C3H3N3S3 (P-1): calculated and measured properties

Volume: experiment: 13.54 Å³/atom (173 K, diffraction) | calculated: r²SCAN+D3(BJ) 13.38 Å³/atom; r²SCAN+rVV10 13.25 Å³/atom; rVV10 13.36 Å³/atom; HSE06+D3(BJ) 13.35 Å³/atom; DFT-LDA 11.97 Å³/atom